tetragonal MnCo5Ga4 (#123); r2SCAN meta-GGA; maximum local magnetic moment 3.30 μ_B; saturation magnetization 0.48 T; Fermi-level spin polarization magnitude 11 %; energy by which FM order is favored over the best competing order 6 meV per magnetic atom
tetragonal NdBiOS2 (#129); the study of doping limits (r²SCAN+rVV10, against HSE06's band edges); CBM energy minus n-type Fermi-level pinning energy -0.42 eV; Fermi-level limit for hole doping, measured upward from the top of the valence band 0.51 eV
monoclinic ZrO2 (#14); the study of doping limits (r²SCAN, against HSE06's band edges); CBM energy minus n-type Fermi-level pinning energy -0.42 eV; Fermi-level limit for hole doping, measured upward from the top of the valence band 1.10 eV
Co3Ni5 (Cmmm); r2SCAN meta-GGA; average energy of a set of vacancies 1.63 eV
trigonal InSiS3 (#162); the study of doping limits (r²SCAN+rVV10, against HSE06's band edges); CBM energy minus n-type Fermi-level pinning energy -0.51 eV; Fermi-level limit for hole doping, measured upward from the top of the valence band 1.06 eV
monoclinic La2RhAu (#11); r2SCAN meta-GGA; magnetic moment per atom 0.0 μB per atom
Ca3Ga2N4 (I41/acd); r2SCAN meta-GGA; V/N 14 Å^3/atom
orthorhombic ZrAs2 (#62), (210)-oriented surface; r2SCAN meta-GGA; specific surface energy 1.0 J/m²
orthorhombic TiTa6W5 (#71), (001)-oriented surface; r2SCAN meta-GGA (remark: on the TiTa2W side of (001), next to Ta and Ti); r2SCAN activation energy for dissociation of adsorbed CO2 0.07 eV; DFT-r2SCAN transition-state energy for bond cleavage in CO2 -2.97 eV
tetragonal KRh2P2 (#139); r2SCAN meta-GGA; formation energy -0.9 eV/atom
InMo6S8 Chevrel phase, (10-11)-oriented surface; r2SCAN meta-GGA; oxygen adsorption energy calculated with the r²SCAN functional 0.26 eV; carbon adsorption energy calculated with the r²SCAN functional 3.01 eV; r²SCAN adsorption energy difference ΔE_C* − ΔE_O* 2.754 eV
cubic Ho3TlN (#221), (211)-oriented surface; r2SCAN meta-GGA; vacuum work function 3.0 eV
monoclinic Ga2S3 (#15); HSE06 hybrid DFT; calculated minimum direct band gap 3.28 eV; calculated SOC-corrected band gap 3.28 eV [measured: Ga2S3 (Cc): band gap = 3.2 eV; Ga2S3 (α, monoclinic, Cc): optical gap = 3.44 eV]
Ba4Sn3O10 (Cmce); r2SCAN meta-GGA; rigidity modulus 38 GPa; Young's modulus E 100 GPa
G-phase Zr6Ni16Si7; r2SCAN meta-GGA; V/N 13 Å^3/atom
tetragonal La15Ni20BeP20O10 (#87), spin-unpolarized; r2SCAN meta-GGA; V/N 16 Å^3/atom
monoclinic Co(SCN)2 (#12); r²SCAN+U+rVV10; rigidity modulus 13 GPa; Young's modulus E 35 GPa
tetragonal Ba3In2O5F2 (#139); HSE06 hybrid DFT; calculated E_gap 3.2 eV
monoclinic Zr2CuGa3 (#8); r2SCAN meta-GGA (remark: −2.05 eV and −2.07 eV on other faces); fluorine adsorption energy calculated with the r²SCAN functional -2.268 eV
hexagonal BaCo2In9 (#191); r²SCAN+rVV10; elongation of the Wulff polyhedron 1; flatness of the Wulff polyhedron 1.05; dominant facet family's share of the equilibrium crystal shape (ECS) area 45 %; area-weighted mean surface energy from the Wulff construction 0.96 J/m²; 5 nm particle formation energy -0.042 eV/atom; equilibrium crystal shape (ECS) sphericity Ψ 0.97
trigonal KFeMo2O8 (#164); r²SCAN+U; bulk modulus B 41 GPa
tetragonal ThAg8Al4 (#139), (110)-oriented surface; the study of adsorption in BEEF-vdW (on RPBE's structures); σ(E_ads) of CO from the BEEF-vdW ensemble 0.15 eV
monoclinic La3RuSn (#6); r2SCAN meta-GGA (remark: the magnetic order is undecided); maximum local magnetic moment 0.10 μ_B; saturation magnetization 0.04 T; Fermi-level spin polarization magnitude 1 %
orthorhombic Tl2TeS3 (#62); HSE06 hybrid DFT; calculated minimum direct band gap 2.02 eV; calculated SOC-corrected band gap 1.75 eV [measured: smallest direct gap = 1.61 eV (UV/Vis/NIR absorption)]